Computed values

When LiNaB$_{12}$C$_2$ (#6) is calculated with evGW0@r²SCAN, the calculated band gap E$_g$ is 2.71 eV. We ran DFT-r2SCAN on the $\mathrm{Ga_{B}}$ defect (site 1 of 3) in Mo$_2$VNbB$_4$ (#38) (1 out of 12) and found that its unit cell dimension a is 6.249 Å, its b-axis length is 3.206 Å, its length of lattice vector c is 8.527 Å, its mean distance between the dopant and its 2 nearest neighbours is 2.115 Å and its change in average atomic volume is 4.072 %. When ScRh3 (Pm-3m) is measured, the volume is 14.81 Å³/atom (diffraction). We ran DFT-PBEsol on ScRh3 (Pm-3m) and found that its cell volume per atom is 14.5 Å³/atom. When Pb$_2$HgBeS$_4$ (#111) is calculated with DFT-HSE06, the strong-absorption onset (α = 10 μm⁻¹) is 2.180 eV, the reflectivity R(λ = 589 nm) is 30.77 %, the 589 nm refractive index is 3.457, the optical constant k at λ = 589 nm is 0.330, the 193 nm refractive index is 1.543 and the optical constant k at λ = 193 nm is 2.022. When Mn substituting for Ti in L12 TiCo3 (Pm-3m) (1 in 8) is calculated with DFT-r2SCAN (remark: doubtful), the electronic density of states near the Fermi level (within about 0.4 eV) is 0.741 states/eV per atom, the electron spin polarization in an energy window around E$_F$ is -81.00 %, the total spin moment m$_s$ of the cell is 29.66 Bohr magnetons and the maximum spin magnetic moment on a single atom is 3.627 Bohr magnetons. We ran MACE-MPA-0 (machine-learned potential) on the (101) Zn$_2$RuSc$_2$ surface (#139) (film thickness 6.3 Å) and found that its surface energy per unit area is 1.41 J/m2. We ran DFT-r2SCAN on NiFe$_3$Ir$_3$ (#63) (remark: not the ground state) and found that its magnetic moment is 1.49 μ_B/atom. When MgZrSc5Sn (Amm2) is calculated with AM05 (remark: doubtful: it includes the strain energy of another functional's geometry), the ΔE$_f$ is -0.21 eV per atom. We ran DFT-r2SCAN on HfTi$_2$BaO$_6$ (#31) and found that its maximum spin magnetic moment on a single atom is 0.720 Bohr magnetons. We ran DFT (LDA) on the $\mathrm{Cd_{In}}$ defect (next to 2 Hg and 4 Te) in HgIn$_2$Te$_2$ (#2) (1 out of 12) (remark: doubtful: it includes the strain energy of another functional's geometry) and found that its energy of substitution is 0.31 eV. We ran r²SCAN+rVV10 on In$_5$NiPd$_4$ (#123) and found that its calculated band gap E$_g$ is 0.00 eV. When PdSc$_2$Mg$_2$ (#139) is calculated with DFT-PBEsol (remark: doubtful: the average over energy may be far from the value at the Fermi level itself, and can even change the other way), the electronic density of states near the Fermi level (within about 0.4 eV) is 0.826 states/eV per atom.